Simulation summary

With DFT-r2SCAN, we obtain for Cu₂RuGa (space group No. 123) a magnetisation μ_0M of 0.19 T and a P(E_F) of -30 %.
Calculations on C₂H₅Cl₅GaP₅ (space group No. 14) with r2SCAN+rVV10 yield a closest C–H contact distance of 1.09 Å, a closest C–P contact distance of 1.80 Å, a closest P–Cl contact distance of 2.03 Å, a nearest-neighbour P–P distance of 2.16 Å and a closest Ga–Cl contact distance of 2.18 Å.
With DFT-r2SCAN, we obtain for Sr₂Zn₆In (space group No. 164) a shear modulus G of 15.1 GPa, a Young's modulus of 41.1 GPa, a Poisson's ratio (μ) of 0.36, a crystallographic density D_x of 5.97 g/cm3, an inverse volume compressibility of 50.3 GPa and an elastic anisotropy (universal index) of 7.0.
With r2SCAN+rVV10, we obtain for FrPaS₃ (space group No. 221) a V_zz(Fr) of 0.00 ×10²¹ V/m², a V_zz(Pa) of 0.00 ×10²¹ V/m², a V_zz(S) of 0.024 ×10²¹ V/m², an EFG asymmetry parameter η at the S site of 0.00, a modulus of the sulfur nuclear quadrupole coupling e²Qq/h of 0.041 MHz and a S NQR frequency ν_NQR (highest line) of 0.020 MHz.
With r2SCAN+U, we obtain for CuMn₂O₄ (space group No. 74) a ΔE_f of -1.6 eV atom⁻¹.
With DFT-r2SCAN, we obtain for Ca2Pt3Si (space group R-3m) a ρλ product along the least favorable axis of 19.4 ×10⁻¹⁶ Ω m².
Calculations on SrRh₂SnBi (space group No. 129) with DFT-r2SCAN yield an Im ε_inter at ħω = 3 eV of 5.4 and an Im ε_inter at ħω = 5 eV of 6.3.
Calculations on the 119Sn Mössbauer spectrum of ZrSn₂ (space group No. 70) with DFT-r2SCAN yield a Sn Mössbauer shift δ (w.r.t. CaSnO₃ or SnO₂) of 2.02 mm/s, an electric quadrupole splitting at the tin nucleus of 1.36 mm/s, a V_zz(Sn) of -15.6 ×10²¹ V/m² and an EFG asymmetry parameter η at the Sn site of 0.57.
With DFT-r2SCAN, we obtain for YMg₂ZrAu₄ (space group No. 123) an optical reflectivity R at 450 nm of 42 %, an optical reflectivity R at 550 nm of 44 %, an optical reflectivity R at 633 nm of 54 % and an optical reflectivity R at 650 nm of 56 %.
Calculations on BaBi₂SnS₆ (space group No. 146) with r2SCAN+rVV10 shifted to the HSE06 gap yield a theoretical optical absorption onset relative to E_g of 0.50 eV, an energy at which direct absorption first reaches 10 per micrometre of 2.11 eV, an α at 589 nm (direct transitions only) of 10 per μm and an ideal solar conversion efficiency of a 0.5 micron thick PV cell without phonon-assisted absorption of 16.3 %.
Calculations on LaFeB (space group No. 129) with r2SCAN+SOC yield a MAE per unit volume of 0.91 MJ/m³ and a magnetocrystalline anisotropy (MCA) of 0.31 meV per magnetic atom.
With DFT-r2SCAN, we obtain for Ti₄NbAl (space group No. 63) an average Bader charge of Ti of 0.48 e, an average Bader charge of Nb of -1.26 e and an average Bader charge of Al of -0.64 e.
With DFT-HSE06, we obtain for FeP₄ (space group No. 14) a theoretical band-gap energy of 1.4 eV. In experiments on FeP4 (monoclinic, P21/c), the band gap is 0.32 eV (300 K, thermal gap, twice the resistivity activation energy, resistivity vs temperature).
Calculations on CaNiCuSi (space group No. 160) with DFT-r2SCAN yield a CIELAB lightness of 76, an a* coordinate in CIELAB color space of 5, a CIE b* of 11 and a C* of 12.
With DFT-r2SCAN, we obtain for Ca₂PtZn₂ (space group No. 12) a bulk modulus of 48 GPa.
With r2SCAN+rVV10, we obtain for C₆H₂K₂N₂O₄ (space group No. 62) a cell volume per atom of 12 Å3/atom. When it is measured, the volume is 12.24 Å³/atom (293 K, diffraction).